According to DFT (PBE), MgCd7Se3Te5 [Cm] has an a of 14.90 Å, a length of lattice vector b of 9.105 Å, a lattice parameter c of 7.895 Å, a theoretical density of 5.229 g/cc, a mean nearest-neighbour distance of 2.746 Å and a cell angle beta (conventional cell) of 90.11 °.
At the DFT (PBEsol) level, KCuVN2 [P-4m2] (-1% uniaxial strain along [110]) shows an a of 3.473 Å, a lattice parameter c of 6.158 Å, a theoretical density of 4.060 g/cc, a mean nearest-neighbour distance of 2.129 Å, a shortest V–X distance (X in the first shell) of 1.972 Å and a longest V bond length in the first coordination shell of 1.972 Å.
According to PBE+D3(BJ), AlB3N4 [P-6m2] has an a of 2.707 Å, a lattice parameter c of 13.06 Å, a theoretical density of 2.313 g/cc and a mean nearest-neighbour distance of 1.563 Å.
At the DFT (PBEsol) level, In5GaAs2P4 [P1] (uniaxial [010] strain of -2%) shows an a of 6.822 Å, a length of lattice vector b of 7.030 Å, a lattice parameter c of 7.181 Å, a theoretical density of 5.069 g/cc, a mean nearest-neighbour distance of 2.472 Å and a shortest P–X distance (X in the first shell) of 2.355 Å.
According to DFT (PBEsol), In2GaAlO6 [Cm] (uniaxial [010] strain of -3%) has an a of 12.29 Å, a length of lattice vector b of 3.033 Å, a lattice parameter c of 6.417 Å, a theoretical density of 6.107 g/cc, a mean nearest-neighbour distance of 1.924 Å and a shortest In–X distance (X in the first shell) of 1.992 Å.
According to PBE+U, suzukiite (BaVSi2O7) has an a of 5.423 Å, a length of lattice vector b of 15.47 Å and a lattice parameter c of 7.176 Å.
At the DFT (r2SCAN) level, epsilon-Ti2N [P42/mnm] (at 4 GPa) shows an a of 4.914 Å, a lattice parameter c of 3.010 Å, a theoretical density of 5.015 g/cc, a mean nearest-neighbour distance of 2.061 Å and a mean Ti-site bond distance (CN = 3) of 2.063 Å. When Ti2N (P42/mnm) at ambient pressure is measured, the density is 4.913 g/cm³ (X-ray density). When Ti2N (rutile, P42/mnm) at ambient pressure is measured, a = 4.945, c = 3.034 Å.
According to DFT (LDA), a two-dimensional structure of Ti2STe2Se has an a of 6.851 Å, a mean nearest-neighbour distance of 2.527 Å, a thickness between the outermost atoms of 3.691 Å, a shortest Ti–X distance (X in the first shell) of 2.384 Å and a longest Ti bond length in the first coordination shell of 2.743 Å.
At the DFT (PBE) level, Sc6InAlN8 [Pmmm] (uniaxial [100] strain of +0.75%) shows an a of 3.207 Å, a length of lattice vector b of 6.337 Å, a lattice parameter c of 9.011 Å, a theoretical density of 4.747 g/cc, a mean nearest-neighbour distance of 2.192 Å and a shortest Al–X distance (X in the first shell) of 2.170 Å.
According to DFT (PBEsol), gadolinium bismuthide [Fm-3m] (+1.6% (111) biaxial strain) has an a of 6.325 Å, a theoretical density of 9.620 g/cc, a mean nearest-neighbour distance of 3.163 Å, a shortest Bi–X distance (X in the first shell) of 3.163 Å, a longest Bi bond length in the first coordination shell of 3.163 Å and a strain perpendicular to the (111) plane of -1.742 %. Experiment gives unstrained GdBi (Fm-3m) a = 6.3 Å.
According to DFT (PBEsol), RhIrO4 [Cmmm] (at 4 GPa) has an a of 6.263 Å, a length of lattice vector b of 6.311 Å, a lattice parameter c of 3.110 Å, a theoretical density of 9.704 g/cc, a mean nearest-neighbour distance of 1.934 Å and a shortest Ir–X distance (X in the first shell) of 1.915 Å.
According to PBE+U, CsCrW2O8 [Pccm] has an a of 4.982 Å, a length of lattice vector b of 9.564 Å and a lattice parameter c of 7.970 Å.